Calculated properties

Within WC, Ag2PdSnO4 in I-4m2 is found to have an average DOS within approximately ±0.2 eV of the Fermi level of 0.312 states/eV per atom. Within GGA-PBEsol, Ti₂AlAuO₆ in Pmm2 is found to have a formation enthalpy of -2.3 eV atom⁻¹. monoclinic AlGaO₃ (+1.2% biaxial strain in the (010) plane) was studied in PET-MAD-S 1.6 (machine-learned potential), where its average volume per atom equals 10 Å³ per atom. Within r²SCAN, LuYSi₂O₇ in C2/m (-1.5% biaxial strain in the (100) plane) is found to have a maximum distance from Y to its first-shell neighbors of 2.310 Å and a strain along the (100) plane normal of 1.673 %. rhombohedral BaTiO3 in R3m was studied in r²SCAN, where its static k value equals 39. Experimentally, it has a static permittivity of 500 (trigonal perovskite, 173 to 203 K, approximate, below 100 MHz). ZrTiCo2P2 in P-4m2 was studied in r²SCAN, where its average volume per atom equals 14 Å³ per atom. rock-salt GeSe in Fm-3m (-1.5% biaxial strain in the (001) plane) was studied in AM05, where its E(ε) − E(0) equals 6.166 meV/atom and its average in-plane stress (tensile positive) equals -3.114 GPa. Within GGA-PBEsol, Ni2PAs in Amm2 (+3% uniaxial strain along [010]) is found to have a theoretical bandgap energy of 0.0 eV. Zr3CN in R3c (+3% biaxial strain in the (0001) plane, other dimensions held) was studied in GGA-PBE, where its average DOS within approximately ±0.2 eV of the Fermi level equals 0.781 states/eV per atom. Sr2HfTiO6 in I4/m (-0.5% biaxial strain in the (001) plane) was studied in GGA-PBEsol, where its a equals 5.583 Å, its lattice parameter c equals 8.091 Å, its density equals 6.552 g/cm3, its mean nearest-neighbour (NN) spacing equals 2.094 Å, its shortest O–neighbor distance in the first coordination shell equals 1.953 Å and its maximum distance from O to its first-shell neighbors equals 2.072 Å. Within HSE06@PBE, wurtzite AlSb in P63mc (-1% biaxial strain in the (11-20) plane) is found to have a theoretical bandgap energy of 1.5 eV. As measured, unstrained AlSb (F-43m) has a band gap of 1.62 eV (300 K). HP3-SiS₂ was studied in rev-vdW-DF2, where its average volume per atom equals 22 Å³ per atom. Measurements on it find a volume of 21.34 Å³/atom (diffraction). Within GGA-PBEsol, Zn₂Cd₂S₃Se in R3m (+3% uniaxial strain along [0001]) is found to have a theoretical smallest direct gap of 0.239 eV. MoPF in P-6m2 was studied in rev-vdW-DF2, where its average volume per atom equals 15 Å³ per atom. Within GGA-PBEsol, CdInAlO4 in R3m (remark: doubtful) is found to have a direction-averaged optical dielectric constant of 4.651 and a n∞ (orientational average) of 2.157. Ni₂KSe₂ in I4/mmm (+1% biaxial strain in the (001) plane) was studied in AM05, where its average volume per atom equals 20 Å³ per atom. Measurements on unstrained Ni2KSe2 (I4/mmm) find a volume of 20.49 Å³/atom (diffraction). MnLi₈O₆ in R-3 (at 2.5 GPa) was studied in GGA-PBEsol, where its average volume per atom equals 8 Å³ per atom. Within GGA-PBEsol, B4P2AsSb in Pmm2 (-1% uniaxial strain along [001]) is found to have an E(ε) − E(0) of 1.068 meV/atom and a σ_uniaxial (tensile > 0) of -2.470 GPa. TiSi₂C₃ in I-4m2 (-2% biaxial strain in the (001) plane) was studied in r²SCAN, where its E(ε) − E(0) equals 10.60 meV/atom and its average in-plane stress (tensile positive) equals -7.756 GPa. Within GGA-PBE, AlIn₂P₂As in P3m1 is found to have a softest optical mode frequency at q = 0 (negative if unstable) of 51.80 cm⁻¹. Within r2SCAN+D3(BJ), ZrHf₂S₆ in P-3m1 (+1.5% uniaxial strain along [1-100]) is found to have an average volume per atom of 23 Å³ per atom. Within GGA-PBE, NbWMoSi6 in Fmm2 is found to have an average volume per atom of 14 Å³ per atom. Within SevenNet-l3i5 (machine-learned potential), LiPtSi in F-43m is found to have an average volume per atom of 16 Å³ per atom. Within rev-vdW-DF2, MoWNb₂S₈ in Pmm2 (+3% biaxial strain in the (010) plane) is found to have a theoretical bandgap energy of 0.0 eV. Cr2In in I4/mmm (+5.4% shear strain between [100] and [001]) was studied in SCAN, where its average DOS within approximately ±0.2 eV of the Fermi level equals 0.755 states/eV per atom and its average vF equals 3.388 10⁵ m/s. Within MS2, L12 Fe₃Ge is found to have an average DOS within approximately ±0.2 eV of the Fermi level of 0.531 states/eV per atom, an average vF of 2.967 10⁵ m/s, a spin polarization near EF of -38.12 % and a largest atomic spin magnetic moment of 2.159 μ_B. In experiments on it, the ordered moment is 2.2 μB (for Fe, magnetization and Mossbauer spectroscopy). Within MACE-MPA-0 (machine-learned potential), NiCO3 in R-3c (+1.5% shear strain between [11-20] and [1-100]) is found to have an E(ε) − E(0) of 0.563 meV/atom and a shear component of the stress tensor of 1.312 GPa. NiPd₂P in I-4 was studied in GGA-PBE, where its largest atomic spin magnetic moment equals 0.000 μ_B. LiGaSe2 in Fdd2 was studied in GGA-PBE, where its theoretical bandgap energy equals 2.0 eV. In the lab, LiGaSe2 (Pna21) shows a band gap of 3.34 eV (single crystal, 298 K). Within LDA, Ge₁₁Si in P3m1 is found to have an average volume per atom of 22 Å³ per atom. Within GGA-PBEsol, MoW₇ in P-4m2 (+2% uniaxial strain along [110], other dimensions held) is found to have an E(ε) − E(0) of 9.275 meV/atom and a σ_uniaxial (tensile > 0) of 9.191 GPa. Within GGA-PBEsol, Sn₂La₃Ca₃ in Pmmm (-4.5% biaxial strain in the (001) plane) is found to have a maximum distance from La to its first-shell neighbors of 3.568 Å and a strain along the (001) plane normal of 3.216 %.